[DFT (PBEsol)] hexagonal-diamond germanium (space group P6₃/mmc, no. 194), biaxial ε_∥ = -0.75%, (0001) plane: lattice constant a = 3.977 Å, c = 6.624 Å, density = 5.316 g/cm³, average nearest-neighbor distance = 2.446 Å, d_min(Ge–first shell) = 2.446 Å, d_max from Ge to its first coordination shell = 2.470 Å; vs observed: Ge (P63/mmc): a = 3.986, c = 6.577 Å (nanostructure, synchrotron X-ray diffraction); unstrained Ge (cubic, Fd-3m): density 5.323 g/cm³ (298 K)
[DFT (PBEsol)] Al₃V₃P₈ (space group P6̄, no. 174): D(E) averaged from about 0.4 eV below to about 0.4 eV above E_F = 0.460 states/eV per atom
[GW (G₀W₀@PBE)] ordered Zr₀.₅Ti₀.₅O₂ (space group I4̄m2, no. 119): calculated VBM–CBM gap = 3.84 eV; vs observed: Zr0.5Ti0.5O2 (alloy, Pbcn): band gap 3.65 eV (diffuse reflectance at room temperature)
[DFT (PBE)] AuAlAsCl (space group R3m, no. 160): heat of formation = -0.42 eV atom⁻¹
[DFT (PBEsol)] antiperovskite Mn₃ZnC (space group Pm3̄m, no. 221), ferromagnetic (111) sheets with alternating magnetization: magnetization M = 0.00 Bohr magnetons per atom; vs observed: Mn3ZnC (perovskite, Pm-3m): saturation moment per atom 0.948 μB (printed per Mn atom)
[PET-OMat-S (machine-learned potential)] Cd2Be3S4Te (space group R3m): stiffness matrix element C44 = 24.91 GPa, ν (Hill average) = 0.314, polycrystalline longitudinal elastic wave velocity v_l = 4.707 km s⁻¹, shear sound speed (polycrystalline) = 2.450 km s⁻¹, Debye temperature Θ_D from the average sound velocity = 300.4 K
[PW91] TiTa₂Si₆ (space group C222, no. 21), uniaxially strained by -1% along [010]: D(E) averaged from about 0.2 eV below to about 0.2 eV above E_F = 0.241 states/eV per atom
[DFT-LDA] molybdenum diphosphide (space group C2/m, no. 12), [010], [001] shear strain component = +3.38%: D(E) averaged from about 0.2 eV below to about 0.2 eV above E_F = 0.244 states/eV per atom